| Formula | Symmetry | Case | Theory | Result | experiment |
|---|---|---|---|---|---|
| indium aluminum phosphide In₃Al₂P₅ | R3m, rhombohedral | +2.4% uniaxial strain along [0001] | HSEsol | calculated direct band gap 1.784 eV | In3Al2P5 (alloy, P63mc): band gap = 2.23 eV (nanostructure, 300 K, photoluminescence) |
| tungsten germanide WGe₂ | I4/mmm, tetragonal | - | PBE | average DOS within approximately ±0.2 eV of the Fermi level 0.311 states/eV per atom; average electron speed at the Fermi level 4.661 10⁵ m/s | - |
| scandium yttrium aluminum nitride ScYAl₂N₄ | Pm, monoclinic | - | PW91 | calculated energy gap 2.32 eV | - |
| titanium rhenium telluride TiReTe₄ | P6̄m2, hexagonal | - | vdW-DF-cx | average DOS within approximately ±0.2 eV of the Fermi level 0.702 states/eV per atom | - |
| intermetallic Au₂Cu₂In₃Sn | Pmm2, orthorhombic | +1% biaxial strain in the (001) plane | PBE | lattice constant a 3.754 Å; cell length b 4.256 Å; cell parameter along the c axis 10.27 Å; crystal density 9.961 g/cm³; ⟨dNN⟩ 2.738 Å; shortest Cu–neighbor distance in the first coordination shell 2.577 Å | - |
| wurtzite HgSe | - | - | PBE | V/N 30.8 Å³ per atom | HgSe (F-43m): volume = 27.98 Å³/atom (diffraction) |
| Al₃Ga₃As₂PSb₃ | P31m, trigonal | P31m order with 67% unlike pairs | PBEsol0 | calculated energy gap 1.50 eV | - |
| GeSnO₄ | Cmmm, orthorhombic | - | revPBE | V/N 11.3 Å³ per atom | - |